Calculated properties

Ca$_2$Pt$_3$O$_8$ (space group R$\bar{3}$m, rhombohedral), temperature: 300 by Boltzmann equation in PET-MAD, on a structure that the potential relaxed and DFT didn't → relative coherence contribution to the lattice thermal conductivity at room temperature (BTE, machine-learned potential) 1.15 %, 4ph share of the total scattering rate of heat-carrying phonons at room temperature (phonon BTE with an ML potential) 3.2 %, phonon mean free path at 50% cumulative lattice thermal conductivity at room temperature (BTE, machine-learning potential) 100.4 nm, a-axis lattice thermal conductivity at room temperature (BTE, machine-learned potential) 26.01 W/(m·K), bb component of the lattice thermal conductivity tensor at room temperature (BTE with MLIP force constants) 26.01 W/(m·K), lattice contribution to the c-axis thermal conductivity at room temperature from Boltzmann transport theory with a machine learning potential (MLP) 13.48 W/(m·K)
BeP$_2$N$_4$ (space group I$\bar{4}$2d, tetragonal), temperature: 300, grain: 20 by Boltzmann equation in r2SCAN → BTE-calculated mean phonon thermal conductivity κ$_{ph}$ at room temperature using the r²SCAN functional 150.99 W/(m·K), lattice thermal conductivity along the least conductive direction at room temperature (BTE, r2SCAN) 149.94 W/(m·K), lattice thermal conductivity anisotropy ratio κ$_{max}$/κ$_{min}$ at room temperature (BTE, r2SCAN) 1.02, r2SCAN Boltzmann-equation mean phonon linewidth relative to frequency at room temperature 0.16 %, proportion of κ$_L$ due to wave-like phonon tunnelling at room temperature (Boltzmann equation, r2SCAN) 0.47 %, isotropically averaged lattice contribution to the thermal conductivity for a crystallite size of 20 nm at room temperature (DFT, r2SCAN) 19.6 W/(m·K)
Li$_5$MgZnAs$_3$ (space group P3m1, trigonal) by r²SCAN → calculated band gap 1.06 eV
PrMoO$_3$ (space group Pnma, orthorhombic) by r2SCAN+U → calculated density 7.11 g cm⁻³, energy relative to the most stable decomposition products -64 meV per atom
Zn$_2$Mo$_5$Te$_{12}$ (space group Fmm2, orthorhombic), gap: HSE06, wavelength: 365, period: 100, width: 30, height: 150 by Meep, on r2SCAN+rVV10 with the gap of HSE06 → extinction ratio of the wire grid at 365 nm 30.8 dB, WGP transmittance at 365 nm 63 %
Mg(XeF$_2$)$_2$(AsF$_6$)$_2$ (space group Pbam, orthorhombic) by r2SCAN+rVV10 → formation energy -2.09 eV atom⁻¹
CsVSe2 (space group P-1) by r²SCAN → volume per atom 34.7 Å^3/atom
BiCdO$_2$Cl (space group Pnma, orthorhombic) by HSE06+D3 → volume per atom 19.9 Å^3/atom; vs experiment: BiCdO2Cl (P21/m): volume 18.65 Å³/atom (293 K, diffraction)
VRu (space group P4/nmm, tetragonal) by r²SCAN → calculated density 9.40 g cm⁻³, energy relative to the most stable decomposition products 81 meV per atom, cohesive energy of the solid 5.73 eV atom⁻¹, D(E$_F$) 0.83 per eV per atom
K$_2$BeSe$_2$ (space group Ibam, orthorhombic) by DD-RSH-CAM with spin-orbit coupling → calculated band gap 4.79 eV
MgSi2O5 (space group P-1) by HSE → calculated minimum direct band gap 6.90 eV
PtSnS (space group P2$_1$3, cubic), temperature: 300 by Boltzmann equation in r2SCAN → isotropic average of the lattice thermal conductivity at room temperature at the r2SCAN level 12.5 W/(m·K), lattice thermal conductivity along the least conductive direction at room temperature (BTE, r2SCAN) 12.51 W/(m·K), lattice thermal conductivity anisotropy ratio κ$_{max}$/κ$_{min}$ at room temperature (BTE, r2SCAN) 1.00, r2SCAN Boltzmann-equation mean phonon linewidth relative to frequency at room temperature 0.34 %, proportion of κ$_L$ due to wave-like phonon tunnelling at room temperature (Boltzmann equation, r2SCAN) 0.47 %
Ho$_3$O$_3$(AsO$_4$) (space group C2/m, monoclinic), temperature: 300 by Boltzmann equation in r2SCAN → mean relative phonon linewidth at room temperature (r2SCAN) 1.9 %, proportion of κ$_L$ due to wave-like phonon tunnelling at room temperature (Boltzmann equation, r2SCAN) 15.50 %
Nb2Mo2C3 (space group C2/m), spin-orbit: if heavy by r²SCAN → α²F-weighted log-average phonon energy from r2SCAN, including any correction for SOC 26.0 meV, clean-limit London penetration depth (r2SCAN, with any spin-orbit correction) 63 nm, intrinsic coherence length ξ$_0$ (r²SCAN, SOC-corrected where applicable) 46 nm, relative spread of the superconducting gap over the Fermi surface (r2SCAN, with any SOC correction) 49 %, electron–phonon coupling constant times mean square phonon energy (r2SCAN, including any spin–orbit correction) 1074 meV²
Ba$_4$PdAs$_2$ (space group Cc, monoclinic) by derived from AMSET without the carriers' screening of phonons (r2SCAN's bands fitted to HSE06's, with spin-orbit coupling), and from the phonons' Boltzmann equation (r2SCAN+rVV10) → ZT_max (n-type, T = 600 K, κ$_{ph}$ scaled from 300 K) 0.53
ZnSb$_2$Te (space group R3m, rhombohedral) by HSE → volume per atom 32.7 Å^3/atom
BS (space group C2/m, monoclinic) by r²SCAN → volume per atom 13.8 Å^3/atom
TiTa4Al3 (space group I4/mcm) by r²SCAN → formation energy -0.28 eV atom⁻¹
TmBiO3 (space group C2/c) by HSE (remark: 4f moments left out) → net magnetic moment μ 0.00 μB per atom
Ba3SrHgMn2O9 (space group P321) by r2SCAN+U → calculated density 6.70 g cm⁻³
K2WOF6 (space group Cm), (11-1) surface by r2SCAN+U+rVV10 → surface energy σ 0.17 J/m2
Li$_2$InGaTe$_4$ (space group I$\bar{4}$, tetragonal) by r2SCAN+rVV10 → bulk modulus 30 GPa
Cs3VO4 (space group Pnma) by r²SCAN → formation energy -2.36 eV atom⁻¹
NaFeAlH$_6$ (space group P4$_2$/mmc, tetragonal) by r2SCAN+rVV10 → formation energy 0.00 eV atom⁻¹